Computed values

When Na2CoH5 (P4/mmm) is calculated with r2SCAN, the average volume per atom is 10 Å³/atom.
When CsUO₃Cl (P2₁/m) is calculated with r2SCAN, the E_f is -2.9 eV per atom.
We ran BEEF-vdW on Cu2SiO4 (I41/a) and found that its average volume per atom is 12 Å³/atom.
We ran HSE06 on V₂O₃F₂ (Cmmm) and found that its calculated energy band gap is 0.0 eV.
We ran r2SCAN on LiPF6 (R-3) and found that its E_f is -3.0 eV per atom. Experiment gives it a formation enthalpy of -2296 kJ/mol (298.15 K).
When BaZn₂Si₂ (I4/mmm) is calculated with r2SCAN, the average volume per atom is 20 Å³/atom.
When LaTeI (Pmmn) is calculated with HSE06, the calculated energy band gap is 2.6 eV.
When ordered Ba₀.₅Sr₀.₅TiO₃ (Fm3̄m) is calculated with r2SCAN, the magnetization M is 0.0 μB per atom.